Simulation summary

Formula & Symmetry & Case & Functional & Result & measured \\
\hline
Ta3NbCo4Ge4 & P-43m & +1% uniaxial strain along [110] & GGA-PBEsol & strain energy 1.302 meV atom⁻¹; σ_uniaxial (tensile > 0) 2.788 GPa & - \\
Ga2BiAsO8 & Cmmm & - & SevenNet-0 (machine-learned potential) & G_Hill 74.83 GPa; E_Hill 192.1 GPa; νH 0.284; speed of sound (longitudinal, polycrystalline) 6.017 km s⁻¹; transverse elastic wave velocity in the polycrystal 3.308 km s⁻¹; Debye temperature from elastic wave velocities 491.3 K & - \\
CdZn4S2Te3 & R3m & biaxial ε∥ = -1.6%, (10-10) plane & MACE-MPA-0+D3(BJ) (machine-learned potential) & atomic volume 25.5 Å3/atom & - \\
tungstenite (WS2) & P6_3/mmc & - & r²SCAN+D3(BJ) & atomic volume 18.0 Å3/atom & volume = 17.68 Å³/atom (diffraction) \\
CsZnTlF4 & I4mm & - & evGW0@r²SCAN & theoretical Eg (direct) 7.493 eV & - \\
Ga4InN5 & Immm & - & HSE06 hybrid DFT & highest Gamma-point phonon wavenumber of the calculated cell 670.1 cm^-1 & - \\
AgSbS2 & Pnma & - & SevenNet-0+D3(BJ) (machine-learned potential) & G_Hill 8.46 GPa; E_Hill 23.68 GPa; νH 0.400; speed of sound (longitudinal, polycrystalline) 3.067 km s⁻¹; transverse elastic wave velocity in the polycrystal 1.250 km s⁻¹; Debye temperature from elastic wave velocities 149.2 K & - \\
W4PdSi5 & P4/mmm & - & GGA-PBEsol & bulk modulus K 227 GPa & - \\